## trigonal ordered SnS1.75Se0.25 [P3m1, #156]
DFT-LDA results
computed VBM–CBM gap: 0.6 eV

## monoclinic Li6LaYAs4 [P2/m, #10]
DFT (PBEsol) results
computed VBM–CBM gap: 0.3 eV

## GaSb3SeTe5 [Imm2], -1% uniaxial strain along [010]
DFT (PBEsol) results
computed VBM–CBM gap: 0.0 eV

## rhombohedral Y2TlGaO6 [R3, #146]
DFT (PBEsol) results
computed VBM–CBM gap: 1.6 eV

## trigonal HfSSe [P3m1, #156]
DFT (PBE) results
computed VBM–CBM gap: 0.5 eV

## α′-CoFe, -1% biaxial strain in the (001) plane
r2SCAN+rVV10 results
computed VBM–CBM gap: 0.0 eV
measured: unstrained CoFe (phase not stated): band gap 0 eV (metallic, no gap)

## β-GaS [P63/mmc], started as P63/mmc
GW (G0W0@PBE) results
computed VBM–CBM gap: 2.5 eV
measured: band gap 2.5 eV

## monoclinic HfTiGeSi3 [C2, #5], -0.5% uniaxial strain along [100]
DFT (PBEsol) results
computed VBM–CBM gap: 0.0 eV

## MnCd3SeTe3 [Amm2], at 4 GPa
DFT (PBE) results
computed VBM–CBM gap: 0.4 eV

## wurtzite ZnTe [P63mc, #186]
GW (G0W0@PBE) results
computed VBM–CBM gap: 2.3 eV
measured: ZnTe (P63mc): band gap 2.3 eV (nanostructure, micro-photoluminescence of single nanowires at room temperature)

## ZrTiO4 [P-4m2], at 10 GPa
r2SCAN0 results
computed VBM–CBM gap: 5.1 eV
measured: ZrTiO4 (alloy, Pbcn) at ambient pressure: band gap 3.65 eV (diffuse reflectance at room temperature)

## CoAg [P63/mmc]
r2SCAN meta-GGA results
computed VBM–CBM gap: 0.0 eV